HfLuN₂ [Fd3̄m] by r2SCAN → density 12.90 g/cm³, energy above competing phases -8 meV/atom, cohesive energy 7.09 eV/atom, states at Fermi level 0.20 per eV per atom
PrBi₈Fe₇B₁₆O₄₈ [P1] by r2SCAN+U → shear modulus 59 GPa, Young's modulus 155 GPa
V₇CH₃Se₁₄ [P3] by r2SCAN+rVV10 → calculated band gap 0.00 eV
BeCdSe₂ [I4̄2d] by r2SCAN+rVV10 → formation energy -0.81 eV/atom
Ti₂HfO₆ [P321] by r2SCAN+rVV10 → formation energy -3.52 eV/atom
Mn2GaCr3S8 [R-3m] by r2SCAN (remark: with most of the surface rearranged) → elongation of the equilibrium shape 1, flatness of the equilibrium shape 1.04, mean surface energy of the equilibrium shape 0.79 J/m², formation energy of a 5 nm particle -0.920 eV per atom
lanthanum copper oxytelluride [P4/nmm] by HSE06 → calculated least direct gap 2.21 eV, calculated band gap with spin-orbit coupling 1.98 eV; vs observed: band gap = 2.4 eV (powder, optical measurement), band gap = 2.31 eV (298 K, bulk sample)
Cs₃TeSe [P6̄] by r2SCAN+rVV10 → density 4.29 g/cm³, energy above competing phases -1 meV/atom, cohesive energy 2.74 eV/atom
Hg₂CuPt₂ [Cmmm] by LDA → density 17.58 g/cm³, states at Fermi level 0.35 per eV per atom
inverse spinel dizinc stannate [P4₁22], Li on the Zn site (LiZn) by r2SCAN+rVV10, against HSE06's band edges → defect's acceptor level, above the valence-band top 0.88 eV, defect's deepest level, from the nearer band edge 0.88 eV
GeSi₃ [R3̄m] by r2SCAN+rVV10 → volume 20.6 Å³/atom
Al₂BeCo₃ [P3̄m1] by r2SCAN → volume 10.4 Å³/atom